Computed values

Compound & Symmetry & System & Method & Result & experiment \\
\hline
Ni9AlSn2 & P4/mmm, #123 & - & r2SCAN meta-GGA & cell length a 3.657 angstrom; lattice constant c 10.80 angstrom; mass density 9.118 g/cm³; average nearest-neighbor distance 2.529 angstrom & - \\
ordered Pb2CdO2Br0.5Cl1.5 & P1, #1 & - & r²SCAN+rVV10 & cell length a 6.446 angstrom; length of lattice vector b 7.006 angstrom; lattice constant c 7.647 angstrom; mass density 7.099 g/cm³; average nearest-neighbor distance 2.368 angstrom; minimum first-shell distance around O 2.144 angstrom & - \\
LiH4PCO3 & P21/c & -2.4% uniaxial strain along [010] & r²SCAN+D3(BJ) & cell length a 9.226 angstrom; length of lattice vector b 4.452 angstrom; lattice constant c 9.359 angstrom; mass density 1.774 g/cm³; average nearest-neighbor distance 1.280 angstrom; minimum first-shell distance around H 1.004 angstrom & LiH4PCO3 (P21/c): a = 9.267, b = 4.604, c = 9.384 Å (single crystal, 85 K, single-crystal X-ray diffraction, on the paper's own axes) \\
Hf3Zr2CrN6 & P2/m & +2% uniaxial strain along [100] & DFT (PBEsol) & cell length a 5.543 angstrom; length of lattice vector b 3.147 angstrom; lattice constant c 7.657 angstrom; mass density 10.62 g/cm³; average nearest-neighbor distance 2.194 angstrom; minimum first-shell distance around N 2.141 angstrom & - \\
manganese(III) oxide & R-3, #148 & biaxially strained by -3% in the (0001) plane & r2SCAN meta-GGA & cell length a 10.05 angstrom; lattice constant c 26.30 angstrom; mass density 5.464 g/cm³; average nearest-neighbor distance 1.921 angstrom; minimum first-shell distance around Mn 1.879 angstrom; maximum distance from Mn to its first-shell neighbors 2.683 angstrom & unstrained Mn2O3 (R-3): a = 10.304, c = 25.769 Å (diffraction); unstrained Mn2O3 (phase not stated): density = 4810 kg/m³ \\
C12H12Br2Cl2CuN2 & P-1, #2 & biaxially strained by -1.5% in the (001) plane & HSE06+D3 & cell length a 6.093 angstrom; length of lattice vector b 7.267 angstrom; lattice constant c 9.618 angstrom; mass density 2.120 g/cm³; average nearest-neighbor distance 1.292 angstrom; minimum first-shell distance around H 1.083 angstrom & C12H12Br2Cl2CuN2 (P-1): a = 6.095, b = 7.472, c = 9.565 Å (single crystal, 111 K, single-crystal X-ray diffraction, on the paper's own axes) \\
ZrPd6Ga & Amm2 & +1.5% biaxial strain in the (001) plane & r2SCAN meta-GGA & cell length a 7.967 angstrom; length of lattice vector b 5.686 angstrom; lattice constant c 16.56 angstrom; mass density 10.62 g/cm³; average nearest-neighbor distance 2.732 angstrom; minimum first-shell distance around Pd 2.644 angstrom & - \\
TaNbB3 & Amm2, #38 & uniaxial [010] strain of +1.5% & r2SCAN meta-GGA & cell length a 3.111 angstrom; length of lattice vector b 3.352 angstrom; lattice constant c 19.37 angstrom; mass density 10.07 g/cm³; average nearest-neighbor distance 2.047 angstrom; minimum first-shell distance around Nb 2.375 angstrom & - \\
Cu2GeSe3 & Cm & - & DFT (PBEsol) & cell length a 6.850 angstrom; length of lattice vector b 11.78 angstrom; lattice constant c 6.744 angstrom; mass density 5.658 g/cm³; average nearest-neighbor distance 2.366 angstrom; lattice angle β of the conventional cell 109.7 deg & Cu2GeSe3 (Imm2): density = 5.57 g/cm³ \\
rhodium monoarsenide & Pnma, #62 & uniaxial [001] strain of -1.6% & r2SCAN meta-GGA & cell length a 5.706 angstrom; length of lattice vector b 3.635 angstrom; lattice constant c 5.995 angstrom; mass density 9.499 g/cm³; average nearest-neighbor distance 2.428 angstrom; minimum first-shell distance around As 2.428 angstrom & RhAs (Pnma): a = 5.65, b = 3.6, c = 6.06 Å (on the paper's own axes); unstrained RhAs (cherepanovite, Pnma): density = 9.72 g/cm³ (natural mineral with minor Ru, Pt, Ni, calculated from X-ray cell) \\
VGaO2 & R-3m & - & r2SCAN meta-GGA & cell length a 2.791 angstrom; lattice constant c 19.53 angstrom; mass density 5.774 g/cm³; average nearest-neighbor distance 2.009 angstrom & - \\
Ga2Al5P7 & R3m, #160 & uniaxial [11-20] strain of +2% & HSE06 hybrid DFT & cell length a 3.865 angstrom; lattice constant c 66.02 angstrom; mass density 2.828 g/cm³; average nearest-neighbor distance 2.366 angstrom; minimum first-shell distance around P 2.365 angstrom; maximum distance from P to its first-shell neighbors 2.384 angstrom & - \\
Ti4ZnRh & P4/nmm & at 4 GPa & r2SCAN meta-GGA & cell length a 3.026 angstrom; lattice constant c 20.01 angstrom; mass density 6.518 g/cm³; average nearest-neighbor distance 2.687 angstrom; minimum first-shell distance around Rh 2.660 angstrom; maximum distance from Rh to its first-shell neighbors 2.661 angstrom & - \\
sulfur dioxide & Aea2, #41 & 1.5 GPa & HSE06+D3 & cell length a 5.856 angstrom; length of lattice vector b 5.722 angstrom; lattice constant c 5.914 angstrom; mass density 2.147 g/cm³; average nearest-neighbor distance 1.423 angstrom; minimum first-shell distance around S 1.423 angstrom & SO2 (Aea2): a = 6.07, b = 5.94, c = 6.14 Å (143 K, diffraction, on the paper's own axes); SO2 (phase not stated) at ambient pressure: density = 1.928 g/cm³ (82 K) \\
Cs2PbHgCl6 & Fm-3m & - & HSE06 hybrid DFT & cell length a 11.03 angstrom; mass density 4.390 g/cm³; average nearest-neighbor distance 2.936 angstrom; minimum first-shell distance around Cl 2.674 angstrom; maximum distance from Cl to its first-shell neighbors 2.840 angstrom & - \\
AuPd3 & Cmmm, #65 & 1.5 GPa & r2SCAN meta-GGA & cell length a 5.582 angstrom; length of lattice vector b 7.934 angstrom; lattice constant c 2.789 angstrom; mass density 13.88 g/cm³; average nearest-neighbor distance 2.789 angstrom; minimum first-shell distance around Au 2.789 angstrom & - \\
BaMg2Si2O7 & C2/c & +3% biaxial strain in the (001) plane & r2SCAN meta-GGA & cell length a 7.461 angstrom; length of lattice vector b 13.07 angstrom; lattice constant c 13.45 angstrom; mass density 3.587 g/cm³; average nearest-neighbor distance 1.769 angstrom; minimum first-shell distance around Mg 1.960 angstrom & BaMg2Si2O7 (C2/c): a = 7.241, b = 12.71, c = 13.75 Å (295 K, powder XRD, on the paper's own axes) \\
Mo3ReS6Te2 & Imm2, #44 & biaxially strained by -1.5% in the (010) plane & r²SCAN+D3(BJ) & cell length a 3.179 angstrom; length of lattice vector b 26.13 angstrom; lattice constant c 5.535 angstrom; mass density 6.657 g/cm³; average nearest-neighbor distance 2.446 angstrom; minimum first-shell distance around Re 2.402 angstrom & - \\
InGa4AlP6 & Pmm2, #25 & - & HSE06 hybrid DFT & cell length a 3.909 angstrom; length of lattice vector b 3.911 angstrom; lattice constant c 16.65 angstrom; mass density 3.958 g/cm³; average nearest-neighbor distance 2.385 angstrom & - \\
MoTaS4 & P-6m2 & -0.5% uniaxial strain along [0001] & r²SCAN+rVV10 & cell length a 3.254 angstrom; lattice constant c 12.27 angstrom; mass density 5.980 g/cm³; average nearest-neighbor distance 2.437 angstrom; minimum first-shell distance around Mo 2.422 angstrom; maximum distance from Mo to its first-shell neighbors 2.422 angstrom & - \\
CSe2 & P42/mnm & at 3 GPa & HSE06+D3 & cell length a 5.095 angstrom; lattice constant c 5.725 angstrom; mass density 3.798 g/cm³; average nearest-neighbor distance 1.680 angstrom; minimum first-shell distance around C 1.680 angstrom; maximum distance from C to its first-shell neighbors 1.680 angstrom & - \\
Ca2Fe2N3 & C2/m & - & DFT (PBEsol) & cell length a 9.735 angstrom; length of lattice vector b 3.229 angstrom; lattice constant c 5.536 angstrom; mass density 4.642 g/cm³; average nearest-neighbor distance 1.985 angstrom; lattice angle β of the conventional cell 106.0 deg & - \\
ordered NbSe0.5S0.5 & Pmm2, #25 & ordered Pmm2 structure with 25% unlike-atom pairs & r2SCAN meta-GGA & cell length a 3.367 angstrom; length of lattice vector b 3.390 angstrom; lattice constant c 11.72 angstrom; mass density 7.371 g/cm³; average nearest-neighbor distance 2.564 angstrom & - \\
Cd4SnS5 & I4/mmm & - & r2SCAN meta-GGA & cell length a 3.923 angstrom; lattice constant c 27.51 angstrom; mass density 5.717 g/cm³; average nearest-neighbor distance 2.712 angstrom & - \\
ordered Sn0.375Ge0.625Se0.25Te0.75 & Cm, #8 & - & DFT (PBEsol) & cell length a 7.414 angstrom; length of lattice vector b 4.206 angstrom; lattice constant c 27.64 angstrom; mass density 6.350 g/cm³; average nearest-neighbor distance 2.839 angstrom; lattice angle β of the conventional cell 94.45 deg & - \\
In6PBi2Sb3 & Cm & +2% uniaxial strain along [001] & r2SCAN meta-GGA & cell length a 23.99 angstrom; length of lattice vector b 4.573 angstrom; lattice constant c 8.124 angstrom; mass density 5.970 g/cm³; average nearest-neighbor distance 2.768 angstrom; minimum first-shell distance around Sb 2.811 angstrom & - \\
V2InO6 & C2/m, #12 & - & r2SCAN meta-GGA & cell length a 9.439 angstrom; length of lattice vector b 3.565 angstrom; lattice constant c 6.763 angstrom; mass density 5.053 g/cm³; average nearest-neighbor distance 1.815 angstrom; lattice angle β of the conventional cell 115.4 deg & - \\
NiB4 & R-3m, #166 & biaxially strained by +0.8% in the (0001) plane & r2SCAN meta-GGA & cell length a 2.926 angstrom; lattice constant c 14.88 angstrom; mass density 4.602 g/cm³; average nearest-neighbor distance 1.753 angstrom; minimum first-shell distance around Ni 2.052 angstrom; maximum distance from Ni to its first-shell neighbors 2.089 angstrom & - \\
platinum ditelluride & P6_3mc, #186 & - & r²SCAN+rVV10 & cell length a 4.000 angstrom; lattice constant c 11.49 angstrom; mass density 9.394 g/cm³; average nearest-neighbor distance 2.694 angstrom & PtTe2 (moncheite, P-3m1): density = 10.16 g/cm³ \\
silicon diselenide & P-3m1, #164 & uniaxial [11-20] strain of -1% & HSE06+D3 & cell length a 3.455 angstrom; lattice constant c 6.266 angstrom; mass density 4.799 g/cm³; average nearest-neighbor distance 2.435 angstrom; minimum first-shell distance around Se 2.435 angstrom; maximum distance from Se to its first-shell neighbors 2.450 angstrom & unstrained SiSe2 (phase not stated): density = 3.665 g/cm³ \\
TaWMo2C4 & P3m1, #156 & 1.5 GPa & r2SCAN meta-GGA & cell length a 2.940 angstrom; lattice constant c 11.36 angstrom; mass density 11.81 g/cm³; average nearest-neighbor distance 2.196 angstrom; minimum first-shell distance around W 2.180 angstrom; maximum distance from W to its first-shell neighbors 2.214 angstrom & - \\
V3B4 & Immm, #71 & uniaxial [001] strain of +3% & r2SCAN meta-GGA & cell length a 2.961 angstrom; length of lattice vector b 3.008 angstrom; lattice constant c 13.56 angstrom; mass density 5.392 g/cm³; average nearest-neighbor distance 1.970 angstrom; minimum first-shell distance around B 1.764 angstrom & V3B4 (Immm): a = 2.982, b = 3.06, c = 13.225 Å (295 K, diffraction, on the paper's own axes); unstrained V3B4 (Immm): density = 5.46 g/cm³ (X-ray) \\